Calculated properties

| Formula | Space group | Case | Theory | Remark | Result | expt. |
|---|---|---|---|---|---|---|
| orthorhombic cupric telluride | - | - | OFR2 | - | average volume per atom 23.0 A^3/atom | volume 22.45 Å³/atom (diffraction) |
| fluorite-type praseodymium dihydride | - | - | DFT (r2SCAN) | - | average volume per atom 14.3 A^3/atom | volume 13.99 Å³/atom (diffraction) |
| lutetium monosilicide | Cmcm | - | r2SCAN0 | - | formation energy -0.85 eV atom⁻¹ | - |
| hawleyite (cadmium(II) sulfide) | - | - | HSEsol | - | calculated minimum direct energy gap 2.03 eV | band gap 2.4 eV (zincblende, 300 K, direct) |
| Sn2Ta2O7 | Fd-3m | - | DFT-PBEsol | - | cell parameter a 10.600 Å | a = 10.475 Å (pyrochlore, powder) |
| rock-salt TmTe | Fm-3m | 4f electrons in the valence | PBE0 | - | formation energy -1.82 eV atom⁻¹ | - |
| vanadium oxymonochloride | Pmmn | - | hybrid DFT (HSE06) | - | V spin moment 1.52 Bohr magnetons | ordered moment 1.3 μB (for V, 2 K, neutron powder diffraction) |
| YNiGe3 | Cmmm | - | DFT (LDA) | - | average volume per atom 17.0 A^3/atom | - |
| BaGa2Si2O8 | C2/c | - | B3LYP | - | formation energy -2.79 eV atom⁻¹ | - |
| potassium triniobate | Cmcm | - | DFT-PBEsol | - | average volume per atom 15.0 A^3/atom | volume 14.91 Å³/atom (diffraction) |
| CsLu7S11 | Cmce | - | DFT (LDA) | - | formation energy -2.07 eV atom⁻¹ | - |
| helvite (Be3Mn4Si3O12S) | - | - | DFT-PBEsol | - | formation energy -2.24 eV atom⁻¹ | - |
| delta-yttrium sesquisulfide | P21/m | on the r2SCAN structure | PBE0 | - | calculated bandgap energy 3.08 eV | band gap 2.58 eV (monoclinic) |
| Fe2Mo3O8 | P63mc | - | HSE06+D3 | D3 may have made this false | Fe spin moment 3.44 Bohr magnetons; Mo spin moment 0.01 Bohr magnetons | ordered moment 4.6 μB (for Fe, 4.2 K, neutron powder diffraction) |
| TmPO4 | I41/amd | - | BLYP | the highest of several in any direction | Γ-point LO phonon wavenumber 1122 cm⁻¹ | - |
| LaPt | Cmcm | - | rev-vdW-DF2 | - | average volume per atom 25.0 A^3/atom | - |